- AsSbSeTe$_{2}$, atomically thin sheet, +3% biaxial strain in its plane: DFT (PBEsol) calculated lowest direct band-gap energy E$_{dir}$ 0.819 eV
- La8N4S3Se3 (Pm): revPBE calculated lowest direct band-gap energy E$_{dir}$ 1.594 eV
- 2H-AlP: HSE06@PBE calculated lowest direct band-gap energy E$_{dir}$ 3.154 eV; vs measured: AlP (F-43m): smallest direct gap = 3.62 eV (experimental value from Madelung's handbook)
- BaS$_{2}$ (C2/c, No. 15), +6.75% shear strain between [100] and [010]: hybrid DFT (HSE06) calculated lowest direct band-gap energy E$_{dir}$ 2.551 eV
- marcasite-type RuTe$_{2}$: HSE06@PBE calculated lowest direct band-gap energy E$_{dir}$ 1.683 eV
- scheelite SrWO$_{4}$: HSE06@PBE calculated lowest direct band-gap energy E$_{dir}$ 6.252 eV
- Zn$_{4}$S$_{3}$Te (Cm, No. 8), at 4 GPa: DFT (PBEsol) calculated lowest direct band-gap energy E$_{dir}$ 1.105 eV
- Ba$_{2}$SrTi$_{3}$O$_{9}$ (Cmmm, No. 65), -2% biaxial strain in the (001) plane: DFT (r2SCAN) calculated lowest direct band-gap energy E$_{dir}$ 2.358 eV
- BaSrZrGeO6 (F-43m): PBE0@PBE calculated lowest direct band-gap energy E$_{dir}$ 6.836 eV
- Bi$_{2}$O$_{2}$Se (I4/mmm, No. 139): GW (G0W0 from PBE) calculated lowest direct band-gap energy E$_{dir}$ 1.841 eV
- In$_{4}$AlN$_{2}$As$_{3}$ (C2, No. 5): HSE06+D3(BJ) calculated lowest direct band-gap energy E$_{dir}$ 0.298 eV
- rutile (TiO$_{2}$), -2% biaxial strain in the (001) plane: HSEsol calculated lowest direct band-gap energy E$_{dir}$ 3.316 eV; vs measured: unstrained TiO2 (rutile, P42/mnm): smallest direct gap = 3.2 eV
- GeSi$_{2}$O$_{6}$ (C2, No. 5), +2.4% uniaxial strain along [100], other dimensions held: DFT (PBEsol) calculated lowest direct band-gap energy E$_{dir}$ 4.791 eV
- B3 AlAs, +1.5% uniaxial strain along [111]: DFT (PBEsol) calculated lowest direct band-gap energy E$_{dir}$ 1.763 eV; vs measured: unstrained AlAs (zincblende, F-43m): smallest direct gap = 3.14 eV (300 K, transmission)
- Sc$_{2}$BiAlO$_{6}$ (R3, No. 146): LAK calculated lowest direct band-gap energy E$_{dir}$ 3.317 eV
- CuInBr$_{4}$ (C2/m, No. 12): SCAN calculated lowest direct band-gap energy E$_{dir}$ 0.652 eV